First-principles data

AuSiAs in F-43m was studied in PBE, where its DOS within ~0.2 eV of E<sub>F</sub> equals 0.325 states/eV per atom. Within PBEsol, Si<sub>4</sub>C<sub>3</sub>Ge in Cm ([001] axis strained by +2%, remaining dimensions unchanged) is found to have a DOS within ~0.2 eV of E<sub>F</sub> of 0.117 states/eV per atom, a strain energy of 4.439 meV/atom and an axial stress under uniaxial loading (tensile positive) of 5.962 GPa. Within PBE, CoNiAl<sub>2</sub> intermetallic in P4/mmm is found to have a DOS within ~0.2 eV of E<sub>F</sub> of 0.500 states/eV per atom, a spin polarization near E<sub>F</sub> of 17.49 % and a highest spin magnetic moment among all atomic sites of 0.509 μB. Experiment gives CrVO4 (Cmcm) an ordered moment of 2.1 μB (powder, for Cr, 4.2 K, low-resolution neutron diffraction). Within PBE, chromium orthovanadate in Cmmm (initial space group P2/m) is found to have a DOS within ~0.2 eV of E<sub>F</sub> of 0.360 states/eV per atom, a spin polarization near E<sub>F</sub> of 98.39 %, a highest spin magnetic moment among all atomic sites of 1.940 μB and an energy relative to the Cmmm phase of 0.03 meV/atom.